Computed values

Compound & Space group & System & experiment & Method & Remark & Result \\
\hline
Co2PdSi6 & P-3m1, trigonal & -4.5% isotropic strain within the (10-10) plane & - & DFT-LDA & - & calculated band-gap energy 0.0 eV \\
WO2F2 & Pmc21, orthorhombic & -1% isotropic strain within the (100) plane & - & rev-vdW-DF2 & doubtful & longest W bond length in the first coordination shell 2.075 Å; out-of-plane strain ε_⊥ for the (100) orientation 0.381 % \\
ReMo2S6 & P3m1, trigonal & - & - & PBE+D3(BJ) & - & electronic DOS in a window of about ±0.2 eV centered on the Fermi energy 0.385 states/eV per atom; spin polarisation of the electronic states near the Fermi level 19.45 %; maximum local spin moment 0.403 μB \\
MoWS2Se2 & P-6m2, hexagonal & +0.5% isotropic strain within the (0001) plane & - & PBE+D3(BJ) & - & out-of-plane strain ε_⊥ for the (0001) orientation -0.178 % \\
Cd2SSe & P3m1 & - & - & HSE06 hybrid DFT & - & calculated lowest direct band-gap energy E_dir 1.644 eV \\
Pb2GeS2Se & P3m1, trigonal & - & - & PET-OMAD-S (machine-learned potential) & - & elastic stiffness coefficient c44 11.32 GPa \\
Pd3Co5Si2Ge2 & Pmm2, orthorhombic & at a pressure of 4.5 GPa & - & DFT (PBE) & - & electronic DOS in a window of about ±0.4 eV centered on the Fermi energy 0.767 states/eV per atom; spin polarisation of the electronic states near the Fermi level -16.81 %; maximum local spin moment 0.594 μB \\
Bi2S3 & - & sheet & - & DFT (PBE) & - & calculated band-gap energy 1.1 eV \\
CoF2 & P42/mnm & +6.75% shear strain between [100] and [001] & unstrained CoF2 (rutile, P42/mnm): ordered moment = 2.57 μB (powder, for Co, neutron diffraction) & WC & - & maximum local spin moment 2.685 μB \\
GaInAsBi & R3m, rhombohedral & - & - & DFT (PBE) & - & ρ_calc 6.175 g/cm³; mean nearest-neighbour distance 2.617 Å; unit cell dimension a 4.469 Å; c-axis lattice parameter 21.85 Å; mean Bi-site bond distance (CN = 4) 2.808 Å \\
ordered Mg0.5Zn0.5O & R-3m, rhombohedral & -1% [0001] uniaxial strain & - & DFT (PBEsol) & - & lowest zone-centre optic mode frequency (negative when imaginary) 171.5 1/cm; orientationally averaged electronic relative permittivity ε_r,∞ 4.021 \\
Ni2Co3Si10 & C2/m, monoclinic & +3% [010] uniaxial strain, lateral dimensions fixed & - & DFT (PBE) & doubtful & E_strain 9.619 meV atom⁻¹ \\